DFT results

ordered Sr$_{0.5}$Ca$_{0.5}$Au$_{2}$As$_{2}$ in C2/m, no. 12 by PBEsol => density ρ 9.518 g/cm^3, mean nearest-neighbour (NN) spacing 2.661 angstrom, cell parameter a 10.85 angstrom, lattice constant b 4.442 angstrom, unit cell dimension c 9.537 angstrom, conventional unit cell angle β 112.7 degrees
LaPb3 in Pm-3m by PBEsol => average volume per atom 29.1 A^3/atom [experiment: volume = 30.16 Å³/atom (diffraction)]
BeCd$_{3}$Se$_{7}$Zn$_{3}$ in R3m, no. 160 by PET-OMAD-S (machine-learned potential) => lowest optical phonon frequency at Γ (imaginary shown as negative) 23.51 cm^-1
HfO$_{9}$Pb$_{3}$Ti$_{2}$ in P4/mmm, no. 123 by PW91 => calculated bandgap 1.62 eV
Cd$_{3}$Pr in R-3m, no. 166, +2% isotropic strain within the (0001) plane by PBE => average volume per atom 25.8 A^3/atom
AsSZn in Pnma, no. 62 by LDA => electronic DOS in a window of about ±0.4 eV centered on the Fermi energy 0.220 states/eV per atom
GeO$_{6}$Si$_{2}$ in C2, no. 5 by PBEsol (remark: doubtful) => Ge-site bond length averaged over the 4 nearest neighbours 1.759 angstrom
CoNiSi$_{2}$ in P2$_{1}$, no. 4, -3.6% strain applied along the [100] axis by PBEsol => average volume per atom 10.7 A^3/atom
GaSe, two-dimensional (2D) nanosheet by PBE+D4 => calculated smallest direct gap 2.235 eV
AlScO3 in Pm-3m by MACE-MPA-0 (machine-learned potential) => shear modulus (VRH average) 124.8 GPa, VRH-averaged elastic modulus E 313.9 GPa, elastic stiffness constant C$_{11}$ 421.0 GPa, elastic stiffness constant C$_{12}$ 114.1 GPa, elastic stiffness constant C$_{44}$ 108.6 GPa, isotropic Poisson ratio (VRH) 0.258 [experiment: AlScO3 (perovskite, Pnma): shear modulus = 140 GPa (isotropic aggregate value)]
AlInO$_{3}$ in P6$_{3}$/mmc, no. 194, at a pressure of 4.5 GPa by PBEsol => ε(0) 9.9
Al$_{2}$GaN$_{3}$ in C222, no. 21, +3% biaxial strain parallel to (100), zero out-of-plane strain by r2SCAN => mean nearest-neighbour (NN) spacing 1.938 angstrom, minimum first-shell coordination distance d$_{min}$ of N 1.925 angstrom, longest N–X distance (X = first-shell neighbor) 1.992 angstrom
LiNbO3 in Cmcm by SevenNet-l3i5 (machine-learned potential) => relative energy E$_{rel}$ (reference: R3c structure) 106.8 meV atom⁻¹
K2NaScF6 in P4/mmm, P4/mmm order with 33% unlike pairs by PBE => density ρ 2.640 g/cm^3, mean nearest-neighbour (NN) spacing 2.191 angstrom
zinc-blende GeC in F-43m by PBEsol (remark: doubtful: it includes the strain energy of another functional's geometry) => heat of formation 0.41 eV atom⁻¹
LuMg in Pm-3m, no. 221 by LDA => average volume per atom 23.6 A^3/atom [experiment: volume = 25.33 Å³/atom (diffraction)]